Task: estimate the r²SCAN result for hcp Au (space group P63/mmc) (remark: doubtful).
Answer: electronic density of states near the Fermi level (within about 0.2 eV) 0.290 states/eV per atom

When unstrained MnNi (L1_0, P4/mmm) is measured, the band gap is 0 eV (a metal, no gap).
Q: What does PBEsol give for MnNi (space group Amm2) (+1% uniaxial strain along [010])?
A: The theoretical energy band gap is 0.00 eV.

Task: estimate the PBEsol result for Cd2Hg2S3Se (space group Cm).
Answer: crystallographic density D_x 6.389 g/cm3, mean distance to the closest neighbouring atom 2.552 angstrom, unit-cell edge length a 15.48 angstrom, b 4.194 angstrom, c-axis length 7.262 angstrom and lattice angle β of the conventional cell 117.9 deg

Task: estimate the PBEsol result for Y2Sc2InN5 (space group R3m).
Answer: ΔE_f -1.52 eV atom⁻¹

When TiN (fcc metal lattice, Fm-3m) is measured, the formation enthalpy is -337.9 kJ/mol (298 K).
Task: estimate the PET-MAD-S 1.6 (machine-learned potential) result for TiN (space group P63/mmc).
Answer: ΔE_f -1.91 eV atom⁻¹

Q: What does PBE give for Ti3Co2NiSi3 (space group Amm2) (+2.25% biaxial strain in the (001) plane, other dimensions held)?
A: The mean distance to the closest neighbouring atom is 2.438 angstrom, the min. Ti–1NN distance is 2.600 angstrom and the longest center-to-vertex distance in the Ti coordination polyhedron is 3.178 angstrom.

Task: estimate the PBEsol result for In2GaNAs2 (space group Cm).
Answer: crystallographic density D_x 5.973 g/cm3, mean distance to the closest neighbouring atom 2.204 angstrom, unit-cell edge length a 12.97 angstrom, b 3.940 angstrom, c-axis length 5.535 angstrom and lattice angle β of the conventional cell 114.4 deg

When GaAl2N3 (alloy, P63mc) is measured, the band gap is 4.87 eV (film, optical transmittance and reflectance).
Task: estimate the HSE06@PBE result for GaAl2N3 (space group Immm) (+0.8% uniaxial strain along [100]).
Answer: theoretical energy band gap 4.00 eV

Q: What does PBE give for Sc4In3N7 (space group R3m)?
A: The ΔE_f is -0.94 eV atom⁻¹.

Q: What does revPBE give for FeCo9 (space group P-6m2)?
A: The electronic density of states near the Fermi level (within about 0.2 eV) is 0.914 states/eV per atom, the DOS spin polarization near E_F is -65.70 % and the maximum site-projected spin moment is 2.452 μB.

Task: estimate the PET-OMat-S (machine-learned potential) result for TbCuIn (space group P-62m) (-2.25% biaxial strain in the (0001) plane).
Answer: E_strained − E_unstrained 6.752 meV atom⁻¹ and direction-averaged in-plane stress σ_ip (positive for tension) -1.927 GPa

Task: estimate the HSE06@PBE result for a freestanding sheet of Bi2S3.
Answer: ionization potential (IP) 6.82 eV

Q: What does PET-OMat-S (machine-learned potential) give for AuScO2 (space group P63/mmc) (+1.5% biaxial strain in the (0001) plane)?
A: The average volume per atom is 14.5 Å³ per atom.

Q: What does Stillinger-Weber (force field) give for Cd2Zn3S4Se (space group R3m)?
A: The elastic stiffness constant C44 is 27.95 GPa.

Task: estimate the PBEsol result for phenacite-type Ge3N4 (+1% biaxial strain in the (0001) plane).
Answer: average electron effective mass 0.24 mₑ

Q: What does GW (G0W0 from PBE) give for ZrSiO4 (space group I-4m2)?
A: The theoretical lowest direct bandgap is 5.451 eV.

Task: estimate the PBE result for TaVS5 (space group Amm2).
Answer: ΔE_f -0.48 eV atom⁻¹

Q: What does HSE06@PBE give for B6N5P (space group R3) (-1.2% biaxial strain in the (0001) plane)?
A: The theoretical energy band gap is 4.67 eV.

Q: What does PBE give for B2AsSb (space group R3m) (+2% uniaxial strain along [0001], other dimensions held)?
A: The E_strained − E_unstrained is 5.283 meV atom⁻¹ and the uniaxial stress σ (positive in tension) is 5.070 GPa.

Task: estimate the PBE+U result for Bi4CrCo3O12 (space group R3).
Answer: magnetic moment per atom 0.15 μB/atom

Task: estimate the PBE result for VWNbO6 (space group Cm).
Answer: electronic density of states near the Fermi level (within about 0.2 eV) 0.487 states/eV per atom, DOS spin polarization near E_F 5.94 % and maximum site-projected spin moment 1.659 μB

Task: estimate the PET-OMAD-S (machine-learned potential) result for AuCuCd2Pb2 (space group F222) (-3% uniaxial strain along [001]).
Answer: average volume per atom 21.6 Å³ per atom

Q: What does PBEsol give for CoCu3Al3 (space group R3m)?
A: The electronic density of states near the Fermi level (within about 0.2 eV) is 0.496 states/eV per atom, the DOS spin polarization near E_F is -11.46 % and the maximum site-projected spin moment is 0.551 μB.

Measurements on Al2O3 (α, R-3c) find a band gap of 8.8 eV (300 K).
Task: estimate the LDA result for Al2O3 (space group R3m).
Answer: theoretical energy band gap 4.14 eV

Task: estimate the rVV10 result for a sheet of PbSe (-0.5% uniaxial strain in its plane, at right angles to a shortest lattice vector) (remark: doubtful).
Answer: hole effective mass (harmonic mean over directions) 0.133 mₑ

Q: What does PBEsol give for HfZrO4 (space group C2/m)?
A: The average volume per atom is 14.0 Å³ per atom.

Measurements on Li2AuBi (F-43m) find a volume of 18.38 Å³/atom (diffraction).
Q: What does PBE give for Li2AuBi (space group F-43m)?
A: The average volume per atom is 19.6 Å³ per atom.

Q: What does r²SCAN give for WMoS2Se2 (space group P-6m2) (remark: doubtful: it includes the strain energy of another functional's geometry)?
A: The ΔE_f is -0.79 eV atom⁻¹.

Q: What does MACE-MPA-0 (machine-learned potential) give for MgCuAl4O8 (space group F-43m) (-2% uniaxial strain along [001])?
A: The E_strained − E_unstrained is 1.770 meV atom⁻¹ and the uniaxial stress σ (positive in tension) is -2.832 GPa.

Task: estimate the PET-OMat-S (machine-learned potential) result for NbW4Ge3Si7 (space group Cm).
Answer: Hill-averaged shear modulus G_H 141.7 GPa and VRH-averaged elastic modulus E 341.0 GPa

Q: What does PET-OMat-S (machine-learned potential) give for WV6N7 (space group R-3) (remark: without LO-TO splitting)?
A: The highest phonon wavenumber at q = 0 (without LO–TO splitting) is 701 1/cm.

Task: estimate the r²SCAN result for Al4PAs2Sb (space group Pmm2).
Answer: average volume per atom 23.7 Å³ per atom